When Au3Cu2Ge in P4/mmm is calculated with LDA, the computed energy gap is 0.00 eV.

When Sb4S2SeTe3 in Cm is calculated with HSE06+D3(BJ), the computed energy gap is 0.91 eV.

We ran r²SCAN on a (10-10) slab of Ta2IrAl3 in P6_3/mmc (thickness t = 13.3 Å) and found that its computed energy gap is 0.00 eV.

We ran v2-sregTM on a (001) slab of cobalt diselenide in Fd-3m (thickness t = 9.6 Å) and found that its computed energy gap is 0.00 eV. Measurements on bulk CoSe2 (Pa-3) find a band gap of 0 eV (a metal, no gap).